We ran PBEsol on a gallium substitutional on silicon (next to 4 C) in orthorhombic C3 Ge1 Si4 (Amm2, no. 38) (1 in 16) and found that its lattice constant a is 3.172 Å, its lattice constant b is 6.703 Å, its lattice constant c is 9.535 Å, its mean distance from the doped site to its 4 nearest neighbours is 2.145 Å and its change in volume per atom is 1.233 %.
In experiments on undoped I3 Pb1 Tl1 (Cmcm), the band gap is 2.17 eV (single crystal, UV-vis-IR absorption spectroscopy). We ran PBEsol on an indium substitutional on lead in orthorhombic I3 Pb1 Tl1 (Cmcm, no. 63) (1 in 6) and found that its calculated widest gap near the Fermi level is 0.893 eV and its calculated gap between filled and empty levels is 0.000 eV.